DFT results

Zn2Ge2As3P in C2
functional: r2SCAN meta-GGA
calculated band gap Eg: 0.9 eV

KIn3As2Se2 in I-4m2
functional: r2SCAN+rVV10
calculated band gap Eg: 0.7 eV

ScTaC in F-43m
functional: r2SCAN meta-GGA
calculated band gap Eg: 0.0 eV

RbCaAs in P4/nmm
functional: HSE06 hybrid DFT
calculated band gap Eg: 2.1 eV

K3Bi3HfS8 in R-3m
functional: r2SCAN+rVV10
calculated band gap Eg: 1.7 eV

Al2SiO4F2 in Pnma
functional: HSE06 hybrid DFT
calculated band gap Eg: 8.1 eV

Na2Li4SbAs in I41/amd
functional: HSE06 hybrid DFT
calculated band gap Eg: 1.4 eV

LiAgCd2Ga2S6 in Pc
functional: HSE06 hybrid DFT
calculated band gap Eg: 2.7 eV

Si3SbBr in P3m1
functional: HSE06 hybrid DFT
calculated band gap Eg: 1.5 eV

pyrochlore Hg2Ta2O7
functional: r2SCAN+rVV10
calculated band gap Eg: 1.1 eV
experiment: band gap = 1.8 eV

MnTiO4 in Cmmm
functional: HSE06 hybrid DFT
calculated band gap Eg: 1.8 eV

Ta17Se4S3 in P4mm
functional: r2SCAN meta-GGA
calculated band gap Eg: 0.0 eV

Pt3Sn in P63/mmc
functional: r2SCAN meta-GGA
calculated band gap Eg: 0.0 eV

Y5Pt3 in I4/mcm
functional: r2SCAN meta-GGA
calculated band gap Eg: 0.0 eV

Sr3TaAs3O in Pnma
functional: HSE06 hybrid DFT
calculated band gap Eg: 1.9 eV

Ba5Sr3Ca8Si8 in Pm
functional: HSE06 hybrid DFT
calculated band gap Eg: 0.7 eV

K2NaSrCaY3Mn4O16 in P-1
functional: HSE06 hybrid DFT
calculated band gap Eg: 1.7 eV

Mg22Ti6O27 in Cmmm
functional: HSE06 hybrid DFT
calculated band gap Eg: 0.0 eV

Cs2Li2CuGaSe4 in C222
functional: DD-RSH-CAM with spin-orbit coupling
calculated band gap Eg: 3.6 eV

Y3Ni in C2/m
functional: r2SCAN meta-GGA
calculated band gap Eg: 0.0 eV
experiment: Y3Ni (Pnma): band gap = 0 eV (metallic, no gap)

CaYSc2SiAs in P4/nmm
functional: r2SCAN meta-GGA
calculated band gap Eg: 0.0 eV

BaLaPd2 in P4/mmm
functional: r2SCAN meta-GGA
calculated band gap Eg: 0.0 eV

BaMg16Zn15Te32 in F222
functional: HSEsol
calculated band gap Eg: 2.5 eV

RbMoReO7 in Cmc21
functional: r2SCAN+U+rVV10
calculated band gap Eg: 2.1 eV

Mg2CdZn2S5 in P21
functional: HSE06 hybrid DFT
calculated band gap Eg: 3.6 eV

Be4ZrN4 in Cmcm
functional: HSE06 hybrid DFT
calculated band gap Eg: 3.8 eV

Ba4Al6O12(O2) in Cmc21
functional: r2SCAN meta-GGA
calculated band gap Eg: 3.4 eV

Sm4(HO2)(SeO3)4(OH)3·4H2O in P1
functional: HSE06 hybrid DFT
remark: 4f levels left out
calculated band gap Eg: 5.6 eV

Mo4SbTe7 in C2/m
functional: r2SCAN+rVV10
calculated band gap Eg: 0.0 eV

Ti2Nb4N3Cl5F in Cm
functional: r2SCAN+D4
calculated band gap Eg: 0.0 eV

Mg7Cd7Zn13SnTe28 in C2
functional: HSEsol
calculated band gap Eg: 1.4 eV

NaSi2N3 in Cmc21
functional: r2SCAN meta-GGA
calculated band gap Eg: 4.9 eV